Computed values

1. rhombohedral Mg2SeTe (space group R-3m): r2SCAN directional harmonic mean hole mass ⟨1/m_h*⟩⁻¹ 0.346 m_e, ΔE relative to R3m 49.45 meV per atom
2. monoclinic LuGdO4 (space group Cm): TM (remark: doubtful) electron effective mass m* 2.47 m_e
3. rhombohedral NaLaTe2 (space group R-3m): DD-RSH-CAM calculated E_g (direct) 3.083 eV
4. tetragonal Ga2Se2Te (space group I4_1md), +4.5% biaxial strain parallel to (100): PBEsol (remark: without LO-TO splitting) top zone-centre optical mode 275 cm^-1
5. rhombohedral Ga2Al2BP5 (space group R3m): HSEsol calculated E_g (direct) 1.612 eV
6. rhombohedral Sc4In3N7 (space group R3m): r2SCAN enthalpy of formation -1.2 eV atom⁻¹
7. triclinic Ba4Si2SeS7 (space group P1): PET-OMat-S (machine-learned potential) enthalpy of formation -1.6 eV atom⁻¹
8. monoclinic BiSbSTe2 (space group Cm), uniaxial strain ε = -2% along [010]: HSE06+D3(BJ) calculated E_gap 0.9 eV
9. cubic Sr2AuP (space group Fm-3m): PBEsol bulk modulus B_0 51 GPa
10. ferroelectric LN, +0.5% biaxial strain parallel to (11-20): PBEsol atomic volume 11 A^3/atom [experiment: unstrained LiNbO3 (R3c): volume 10.55 Å³/atom (diffraction)]
11. CaPb4Se3S2 (space group Cm): PBEsol (remark: doubtful) directional harmonic mean hole mass ⟨1/m_h*⟩⁻¹ 0.325 m_e
12. rhombohedral MgCdO2 (space group R3m): B1WC calculated E_gap 2.0 eV